DFT results

At the r2SCAN level, tetragonal ScAsTe (P4/nmm, no. 129) shows a formation enthalpy of -1.08 eV per atom.
At the r2SCAN level, the tetragonal PbPd5Si (001) surface (P4/mmm, no. 123) shows a surface energy σ of 1.22 J/m2.
According to r2SCAN, a dilute Li solute in D03 Fe3Co (Fm-3m) has a dissolution energy of lithium of 0.67 eV, a ΔH_sol(Li) at saturation of 0.67 eV and a V(cell with one Li solute) − V(pristine cell) of 0.0 Å³.
At the r²SCAN+rVV10 level, the (010) surface of orthorhombic SrPbO3 (Pnma) shows a surface energy σ of 1.22 J/m2.
According to r2SCAN, Ra2NdTaO6 (Fm-3m) has a mean atomic volume of 16.4 Å³ per atom.
At the r2SCAN level, monoclinic Zr8Ge7TcO32 (C2, no. 5) shows a mean atomic volume of 10.6 Å³ per atom.
According to HSE06, orthorhombic SnCaSr (Pnma, no. 62) has a computed E_gap of 0.61 eV.
As measured, Mn (I-43m) has a volume of 12.20 Å³/atom (diffraction). According to r2SCAN, Mn (Fm-3m) (no spin) has a mean atomic volume of 10.4 Å³ per atom.
At the r2SCAN level, Th4Ru7Ge6 (Im-3m) shows a mean atomic volume of 18.2 Å³ per atom.
According to r2SCAN, the trigonal Al2Cu4Ti3 (11-21) surface (P-3m1, no. 164) has a WF of 4.09 eV.
At the r2SCAN level, monoclinic SrHfP2O8 (C2/m, no. 12) shows a bulk modulus B of 68 GPa.
According to r2SCAN, Br_i in tetragonal Ta2HfN (P4/nmm, no. 129) (remark: with one N atom pushed out of its site) has a relaxation volume of one Br interstitial of 19.5 Å³.
At the r²SCAN+rVV10 level, the monoclinic LaP7 (011) surface (P21/c, no. 14) shows a surface energy σ of 0.87 J/m2.
According to the study of a defect (r²SCAN+rVV10, against HSE06's band edges), P_i in cubic In8SbAs7 (F-43m, no. 216) has a defect formation energy E_f (E_F at midgap, most favorable chemical potentials) of 2.77 eV and a formation energy of the interstitial with the Fermi level at midgap, referenced to the pure element of 2.46 eV.
At the RPBE level, the orthorhombic AlZnSr (101) surface (Pnma, no. 62) (slab: large) shows a RPBE ΔE_ads(*H) of -0.30 eV, a RPBE ΔE_ads(*N) of -0.84 eV and a RPBE adsorption energy of H relative to that of N of 0.53 eV.
At the r2SCAN level, monoclinic SnZrF6 (P2/c, no. 13) shows a formation enthalpy of -3.45 eV per atom.
At the r2SCAN level, orthorhombic IrPuGe2 (Immm, no. 71) shows a modulus of elasticity in shear of 58 GPa and an elastic modulus (E) of 150 GPa.
According to r2SCAN, monoclinic WTi2 (C2/m, no. 12) has a net magnetic moment μ of 0.00 μB/atom.
According to r2SCAN, cubic ZnGd3O (Pm-3m, no. 221) has a largest atomic magnetic moment of 7.04 Bohr magnetons, a volume magnetization μ_0M of 0.00 T, an absolute spin polarisation at the Fermi level of 0.00 % and an E(lowest non-FM order) − E(FM) of -15 meV per magnetic atom.
According to r2SCAN, monoclinic Ru3SrO9 (P21/m, no. 11) has a ρ of 5.60 g cm⁻³, an energy relative to the most stable decomposition products of 53 meV per atom, a cohesive energy E_c of 4.94 eV per atom and a DOS at E_F of 0.38 per eV per atom.
According to r²SCAN+rVV10, rhombohedral Sc7PI12 (R-3, no. 148) has a bulk modulus B of 26 GPa.
According to r2SCAN, the (11-2) surface of Ta2CoSi2 (C2/m) has a WF of 4.57 eV.
At the r2SCAN level, CuPt-ordered Ga2AsP (R3m) shows a bulk modulus B of 80 GPa.
At the r²SCAN+rVV10 level, tetragonal MnCd4Te4Se (I-4, no. 82) shows a bulk modulus B of 45 GPa.